Simulation summary

PBEsol gives ZrO2 (Pnma) (remark: doubtful) a direction-averaged hole mass mh (harmonic mean) of 1.230 m_e.
PET-OMat-S (machine-learned potential) predicts that omega-phase Ti (strained +1.2% in shear between [11-20] and [1-100]) has an energy difference ΔE with respect to the unstrained lattice of 0.387 meV per atom and a stress in shear of 0.651 GPa.
r2SCAN gives Zr5FeZn4 (P4/mmm) a computed E_gap of 0.0 eV.
When Ru2B3 (P63/mmc) is measured, the volume is 9.36 Å³/atom (diffraction). r2SCAN gives Ru2B3 (P63/mmc) a V/N of 9 Å3/atom.
LDA predicts that Mn2Zr2CGe2 (I4/mmm) has a V/N of 14 Å3/atom.
Experimentally, Ar (solid, Fm-3m) at ambient pressure has an electron mass of 0.5 m_e (from Wannier series of Xe impurity, impurity exciton spectra). HSE06+D3 predicts that fcc Ar (Fm-3m) (at 1.5 gigapascals) has a conduction-band effective mass of 0.53 m_e.
HSE06 gives CsGaTe2 (Ama2) (+1.5% shear strain between [100] and [001]) a computed minimum direct band gap of 2.338 eV, a direction-averaged hole mass mh (harmonic mean) of 0.827 m_e, an energy difference ΔE with respect to the unstrained lattice of -0.006 meV per atom and a stress in shear of 0.000 GPa.
PBEsol predicts that Zr4TaGe3 (I4/mcm) has an E_form of -0.8 eV per atom.
EAM (force field) gives Co3Ag4Cu (P2/m) ((001) biaxial strain, ε = +1%) a V/N of 15 Å3/atom.
r2SCAN predicts that CuBSeS (P-4) has a V/N of 15 Å3/atom.
MS1 gives TaNbWMo (F-43m) (+0.75% uniaxial strain along [001]) a computed E_gap of 0.0 eV.
WC gives Zr2Ta3Cr (R-3m) a density of states within about 0.2 eV of the Fermi energy of 1.535 states/eV per atom.
MACE-MPA-0 (machine-learned potential) predicts that Co2PdSi2 (P4/mbm) ((100) biaxial strain, ε = -2.4%) has an energy difference ΔE with respect to the unstrained lattice of 12.11 meV per atom and a direction-averaged in-plane stress σip (positive for tension) of -7.234 GPa.
SevenNet-0 (machine-learned potential) gives ordered Cs0.75Na0.25NbO3 (Im-3m) a G_Hill of 101.6 GPa, a VRH-averaged elastic modulus E of 254.5 GPa, a C11 of 332.9 GPa, a C12 of 90.64 GPa, a C44 of 90.28 GPa and a Poisson's ratio νH in the Hill approximation of 0.253.
TM predicts that Ne (Fm-3m) (at 4.5 gigapascals) (remark: doubtful) has a direction-averaged hole mass mh (harmonic mean) of 3.792 m_e.
HSE12 predicts that AuNi2InSn4 (P-3m1) ((11-20) biaxial strain, ε = +0.5%) has a density of states within about 0.2 eV of the Fermi energy of 0.336 states/eV per atom, an energy difference ΔE with respect to the unstrained lattice of 0.564 meV per atom and a direction-averaged in-plane stress σip (positive for tension) of 0.850 GPa.
EAM (force field) predicts that Pt (Fm-3m) (-3.6% strain along [001], no Poisson relaxation) has an energy difference ΔE with respect to the unstrained lattice of 19.74 meV per atom and a uniaxial stress (tension positive) of -12.07 GPa.
PBE0 predicts that ordered Cd0.5Hg0.5Se0.75Te0.25 (P3m1) has a computed minimum direct band gap of 0.801 eV.
HSE12s+SOC predicts that PtNi5Si6 (Pmm2) has a density of states within about 0.4 eV of the Fermi energy of 0.203 states/eV per atom.
AM05 predicts that YNiGe2 (Cmcm) has a density of states within about 0.2 eV of the Fermi energy of 0.426 states/eV per atom.
PBEsol predicts that Sr2Ca2P2Se (I4/mmm) (at 1 GPa) has a V/N of 30 Å3/atom.
AK13 predicts that CsInS2 (R-3m) has a computed E_gap of 3.1 eV.
B3PW91 predicts that Sc2ZnGeO5 (P3m1) has a computed E_gap of 3.2 eV.
PBEsol+SOC gives Mn3CdGe2 (P6/mmm) a magnetization M of 1.1 μB per atom.
r2SCAN predicts that VTaNbN3 (P3m1) has a V/N of 10 Å3/atom.
r2SCAN predicts that Sc4Zr2Al2SiC (I4/mmm) (ε_[100] = -3.6%, uniaxial) has a length of lattice vector c of 9.554 Å, a density of 3.669 g/cm^3, a ⟨dNN⟩ of 2.434 Å, a shortest Sc nearest-neighbour distance of 2.191 Å, a first-shell Sc bond distance (max.) of 2.463 Å and an average transverse strain of 1.009 %.
r2SCAN predicts that TiAlCu3 (R3m) (ordered R3m structure with 50% unlike-atom pairs) has a density of states within about 0.4 eV of the Fermi energy of 0.439 states/eV per atom.
WC predicts that Cd3ZnSe3Te (Pmm2) (remark: doubtful: it includes the strain energy of another functional's geometry) has an E_form of -0.5 eV per atom.
PET-OMat-S (machine-learned potential) predicts that Cs2AgCoCl6 (P-3m1) (remark: without LO-TO splitting) has a highest optical phonon frequency at Γ of 307 1/cm.
MACE-MPA-0 (machine-learned potential) gives LaIn2BiSe4 (P2/m) ((010) biaxial strain, ε = +1.2%) an energy difference ΔE with respect to the unstrained lattice of 1.674 meV per atom and a direction-averaged in-plane stress σip (positive for tension) of 0.701 GPa.
PET-OMat-S (machine-learned potential) gives GdCuGe (P63/mmc) an E_form of -0.7 eV per atom.
As measured, unstrained SrCuO2 (phase not stated) has an optical gap of 1.8 eV. optB88-vdW predicts that tetragonal SrCuO2 (ε_[001] = +0.75%, uniaxial) has a computed E_gap of 0.0 eV.